Simulation summary

Task: estimate the r²SCAN result for a Ti(Co)^× center (next to 6 Co, 2 Ru, 2 Ti and 2 W) in Co3Ru3WTi (P4mm, #99) (32-atom host supercell).
Answer: density of electronic states g(E) within roughly 0.4 eV on either side of the Fermi level 0.996 states/eV per atom

Measurements on Pb2SO5 (C2/m) find a = 13.746, b = 5.696, c = 7.066 Å (on the paper's own axes) and a density of 6.92 g/cm³ (298 K).
Q: What does r²SCAN give for Pb2SO5 (C2/m, #12)?
A: The unit-cell edge length a is 13.81 Å, the cell parameter along the b axis is 5.703 Å, the c is 7.077 Å, the crystallographic density D_x is 6.950 g/cm^3, the average nearest-neighbor distance is 1.791 Å and the ∠(a, c) of the conventional cell is 115.5 °.

Q: What does GGA-PBEsol give for LaPSe (Pnma, #62)?
A: The K_0 is 79 GPa.

Q: What does r²SCAN give for In4CuAg (P4/mmm, #123)?
A: The density of electronic states g(E) within roughly 0.4 eV on either side of the Fermi level is 0.336 states/eV per atom.

Task: estimate the PET-MAD-S 1.6 (machine-learned potential) result for Pd3PtP (C2/m, #12).
Answer: V/N 15.2 Å^3/atom

Q: What does GGA-PBEsol give for CdGePAs (I212121, #24)?
A: The ΔH_f is -0.07 eV per atom.

Task: estimate the PBEsol+DMFT result for a neutral Al vacancy (14-fold site) in VNi2Al3 (P4/mmm) (24-atom cell).
Answer: largest long-lived d-shell local moment in the paramagnetic state 0.358 μ_B and max. d-shell μ_inst 1.900 μ_B

Task: estimate the PET-OMAD-S (machine-learned potential) result for ordered InAs0.25P0.25Sb0.5 (I-4, #82).
Answer: ΔH_f -0.12 eV per atom

Task: estimate the GGA-PBEsol result for the (100) face of InAgTi (C2/m, #12) (slab thickness = 7.1 Å).
Answer: density of electronic states g(E) within roughly 0.2 eV on either side of the Fermi level 0.777 states/eV per atom and maximum atom-resolved spin moment 0.616 μ_B

Task: estimate the SOGGA result for the (110) face of CuTi3 (P4/mmm, #123) (slab thickness = 8.1 Å).
Answer: density of electronic states g(E) within roughly 0.2 eV on either side of the Fermi level 1.491 states/eV per atom

Q: What does GGA-PBEsol give for a V(Pd)^× center in PdPtHfSc (F-43m, #216) (32-atom host supercell)?
A: The density of electronic states g(E) within roughly 0.4 eV on either side of the Fermi level is 0.857 states/eV per atom.

Task: estimate the WC result for a Ge(N) center (5-fold site) in Rb2N3I (P4/mbm, #127) (1 of 12 replaced).
Answer: computed gap between the highest occupied and lowest unoccupied levels 0.000 eV

Q: What does r²SCAN give for Mn3Fe2Pd2Ni3 (P4mm)?
A: The density of electronic states g(E) within roughly 0.4 eV on either side of the Fermi level is 0.510 states/eV per atom, the spin polarization P close to the Fermi level is -49.08 % and the maximum atom-resolved spin moment is 3.843 μ_B.

Q: What does HSE give for a P(C) center (site 3 of 3) in Zr2Hf3C3N2 (Cm, #8) (1 of 9 replaced)?
A: The density of electronic states g(E) within roughly 0.4 eV on either side of the Fermi level is 0.195 states/eV per atom.

Task: estimate the WC result for B2 CoSc.
Answer: net magnetization 0.05 μ_B/atom

Task: estimate the r²SCAN+SOC result for the (100) face of Al4Pu (Imma, #74) (slab thickness = 4.4 Å) (remark: not the ground state).
Answer: density of electronic states g(E) within roughly 0.2 eV on either side of the Fermi level 0.892 states/eV per atom, maximum atom-resolved spin moment 5.253 μ_B and maximum absolute m_orb over all atomic sites 1.466 μ_B

Task: estimate the r²SCAN result for the (100) surface of GaB2P3 (Imm2) (6.7 Å film).
Answer: EA 4.84 eV

Task: estimate the HSE result for a Co(Pd) center in L12 Cu3Pd (Pm-3m, #221) (1 of 8 replaced).
Answer: density of electronic states g(E) within roughly 0.4 eV on either side of the Fermi level 0.221 states/eV per atom, spin polarization P close to the Fermi level -3.08 % and maximum atom-resolved spin moment 1.986 μ_B

Task: estimate the GGA-PBEsol result for Al2PAs (I-42d).
Answer: aggregate shear-wave velocity V_S 3.724 km s⁻¹ and Debye temperature from elastic wave velocities 442.8 K

Task: estimate the HISS result for Al3Co3Ru3Zr2Hf (Imm2, #44).
Answer: mixing enthalpy with respect to F-43m HfRuCoAl and F-43m ZrRuCoAl 0.196 meV atom⁻¹

Task: estimate the GGA-PBEsol result for the (11-20) surface of AlNbCN (P3m1) (8.1 Å film).
Answer: surface energy σ 1.67 J m⁻²

Q: What does DFT-LDA give for Sn2Cu2Pd (P-6m2, #187)?
A: The density of electronic states g(E) within roughly 0.4 eV on either side of the Fermi level is 0.320 states/eV per atom.

Q: What does HSE give for Al3Cu2CoZrHf2 (Amm2, #38) (remark: doubtful: it includes the strain energy of another functional's geometry)?
A: The ΔH_f is -0.43 eV per atom.

Q: What does rVV10 give for a free-standing 2D crystal of La2GeI2 (R-3m, #166) (3-layer)?
A: The conduction-band effective mass is 0.25 m₀.